Simulation summary

At the r²SCAN+rVV10 level, PaSiAs (space group I4/mmm) shows a heat of formation of -0.8 eV/atom.
According to r²SCANh, cubic BaBiO3 (space group No. 225) has a heat of formation of -1.9 eV/atom.
According to GGA-PBE, CsSbO2 (space group C2/c) has a heat of formation of -1.5 eV/atom.
At the r²SCAN+U level, NiFeReO6 (space group No. 102) shows a heat of formation of -1.6 eV/atom.
At the r²SCAN+rVV10 level, EuPO4 (space group I41/amd) shows a heat of formation of -3.0 eV/atom. As measured, EuPO4 (P21/c) has a formation enthalpy of -1870 kJ/mol (powder, 298 K, oxide melt solution calorimetry).
According to r²SCAN+rVV10, Cs2HfAl2As4 (space group P42/mcm) has a heat of formation of -0.8 eV/atom.
According to r²SCAN, RbSi3As3 (space group No. 31) has a heat of formation of -0.3 eV/atom.
According to GGA-PBE, ThCr2Si2-type SrRh2As2 has a heat of formation of -0.8 eV/atom.
At the GGA-PBE level, Y2Hf5O13 (space group No. 2) shows a heat of formation of -3.5 eV/atom.
At the r²SCAN+U level, Mn3O2F2 (space group No. 12) shows a heat of formation of -2.3 eV/atom.
According to r²SCAN, Na2Ca2ThO5 (space group No. 12) has a heat of formation of -3.0 eV/atom.
At the r²SCANh level, KNa(NO3)2 (space group No. 146) (spin polarisation off) shows a heat of formation of -1.0 eV/atom.
According to r²SCAN+U+rVV10, LiMnSi2O6 (space group No. 15) has a heat of formation of -2.7 eV/atom.
At the GGA-PBE level, ZrSF (space group No. 129) shows a heat of formation of -2.2 eV/atom.
At the r²SCAN+rVV10 level, MgTe (space group No. 58) shows a heat of formation of -1.0 eV/atom. In the lab, MgTe (wurtzite (B4), P63mc) shows a formation enthalpy of -208 kJ/mol (298 K).
According to r²SCAN+D4, AlH2Cl (space group No. 12) has a heat of formation of -0.5 eV/atom.
According to r²SCAN+rVV10, Na2CrTe2 (space group No. 12) has a heat of formation of -0.7 eV/atom.
According to r²SCAN, AgCd (space group Fd-3m) has a heat of formation of 0.0 eV/atom. Experimentally, AgCd (Pm-3m) has a formation enthalpy of -10.9 kJ/mol (298 K).
According to GGA-PBE, Zr4Os5Al (space group No. 123) has a heat of formation of -0.5 eV/atom.
According to r²SCAN, Li4FeNiSi6 (space group No. 164) (spin polarisation off) has a heat of formation of -0.3 eV/atom.
At the r²SCAN level, Sr2MnMoO6 (space group No. 148) shows a heat of formation of -2.7 eV/atom.
At the r²SCAN level, MgMnAs (space group No. 189) shows a heat of formation of -0.4 eV/atom.
At the r²SCAN+rVV10 level, HfZrI6 (space group No. 189) shows a heat of formation of -1.1 eV/atom.
At the r²SCAN level, VMoRe2 (space group No. 225) shows a heat of formation of -0.2 eV/atom.